Benchmark for Sr3Al2Si2 (Immm)

Volume
- calculated, r2SCAN meta-GGA: 27.97 Å³/atom
- calculated, DFT (PBE): 27.98 Å³/atom
- calculated, DFT (PBEsol): 27.04 Å³/atom
- calculated, PET-OMat-S (machine-learned potential): 28.09 Å³/atom
- calculated, MACE-MPA-0 (machine-learned potential): 27.6 Å³/atom
- measured: 26.64 Å³/atom (diffraction)